Calculated properties

With DFT-HSE06, we obtain for ScKS2 (R-3m) a theoretical Eg (direct) of 3.707 eV.

In the lab, unstrained Sn (Fd-3m) shows a volume of 34.19 Å³/atom (diffraction). Calculations on diamond cubic elemental tin ((001)-plane biaxial strain: +2.4%) with DFT-r2SCAN yield a cell volume per atom of 36 Å³/atom.

Calculations on AlBP2 (P3m1) (+1.5% uniaxial strain along [1-100], other dimensions held) with DFT-r2SCAN yield a theoretical Eg (direct) of 1.443 eV.

With PET-OMat-S (machine-learned potential), we obtain for PtRuZrSc (F-43m) ((001)-plane biaxial strain: +2%) a min. optical phonon freq. at Γ (imag. as negative) of 97.14 cm^-1.

Calculations on ordered AlP0.2As0.8 (I-4) with DFT-r2SCAN (remark: doubtful) yield an electron effective mass m* of 0.32 m0.

Calculations on TiZn2 (P-3m1) (on the lattice of ScZn2) with WC yield a theoretical Eg of 0.0 eV.

With DFT-r2SCAN, we obtain for Pb4Se2STe (Cm) (ε_[001] = +2%, uniaxial) a min. optical phonon freq. at Γ (imag. as negative) of 24.99 cm^-1.

With DFT (LDA), we obtain for SnCuZr (P-6m2) (remark: doubtful: it includes the strain energy of another functional's geometry) an E_f of -0.4 eV per atom.

Calculations on SrMgNF (R3m) with PET-MAD-S 1.6 (machine-learned potential) yield an E_f of -1.9 eV per atom.

Calculations on Li2Ta2SeS3 (P3m1) (+1.5% uniaxial strain along [1-100], other dimensions held) with DFT-r2SCAN yield an avg. NN distance rNN of 2.526 Å, a shortest Se–neighbor distance in the first coordination shell of 2.596 Å and a first-shell Se bond distance (max.) of 2.681 Å.

Calculations on ordered Sn0.5Ge1.5C (Cm) with SevenNet-0 (machine-learned potential) (remark: doubtful: it relaxed to a cell whose proportions differ from the given one's by over 8%) yield a cell volume per atom of 18 Å³/atom.

Experiment gives InTaO4 (P2/c) a volume of 11.98 Å³/atom (diffraction). Calculations on InTaO4 (F-43m) with DFT-HSE06 yield a cell volume per atom of 29 Å³/atom.

With DFT-HSE06, we obtain for barium aluminum tantalate (Ba2AlTaO6) (Fm-3m) a theoretical Eg (direct) of 5.192 eV.

As measured, unstrained ZnTe (zincblende, F-43m) has a band gap of 2.28 eV (300 K). With WC, we obtain for zinc telluride (ZnTe) (sheared by +1.5% between the [001] and [110] axes) a theoretical Eg (direct) of 1.189 eV.

Calculations on B5N4P (I-4) with DFT-PBEsol yield an E_f of -0.8 eV per atom.

Calculations on ordered SrMg0.5Zn0.5 (P4/mmm) with HISS yield a cell volume per atom of 34 Å³/atom.